DFT results

- rhombohedral ZnSiAsBi (R3m): DFT (PBEsol) volume 25.6 Å3/atom
- monoclinic Au2Pt2ZrLu (Cm): DFT (PBE) DOS near EF (about ±0.4 eV) 0.377 states/eV per atom
- monoclinic ordered AlAs0.75Sb0.25 (Cm), neutral vacancy on the Al sublattice (site 2 of 4), under +1.2% of biaxial strain in the (10-10) plane (on the ordered crystal's own axes), 32-atom cell, from the pure elements: MACE-MPA-0 (machine-learned potential) formation enthalpy 3.26 eV
- rhombohedral ZnCdMg2O4 (R3m), (11-20) surface plane, 4.7 Å film: DFT (PBE) average nearest-neighbour interatomic distance 1.958 Å, vertical distance between the film's topmost and bottommost nuclei 3.759 Å, minimum atomic pair distance r_min 1.808 Å
- rhombohedral ZnSiO3 (R32), Al on the Si site, 1 in 8: DFT (PBEsol) substitution energy 0.55 eV
- trigonal AlGaInP3 (P3m1): DFT-LDA hole eff. mass (directional harmonic avg.) 0.207 mₑ
- trigonal GaInAsSb (P3m1), neutral vacancy on the As sublattice (next to 1 Ga and 3 In), 32-atom cell, from the pure elements: PBE+D3(BJ) (remark: doubtful: it includes the strain energy of another functional's geometry) formation enthalpy 2.32 eV
- orthorhombic Zr6CN5 (Cmmm), (010) surface plane, 6.9 Å film: DFT (PBE) DOS near EF (about ±0.2 eV) 0.255 states/eV per atom
- tetragonal ordered Sc0.75Al0.25N (I4/mmm), C on the N site (next to 1 Al and 5 Sc), 1 in 16: WC (remark: doubtful: it includes the strain energy of another functional's geometry) substitution energy 4.47 eV
- Ga4AlP5 (R3m), (11-20) surface, 5.8 Å film: DFT-LDA (remark: doubtful: it includes the strain energy of another functional's geometry) E_surf 1.10 J/m2
- FeB-type TiSi, (001) surface plane, 9.9 Å film: PET-OMAD-S (machine-learned potential) E_surf 2.48 J/m2
- B1 HfC, (001) surface plane, 11.6 Å film: DFT (PBE) workfunction 4.17 eV [experimental value: HfC (Fm-3m): work function = 4.63 eV]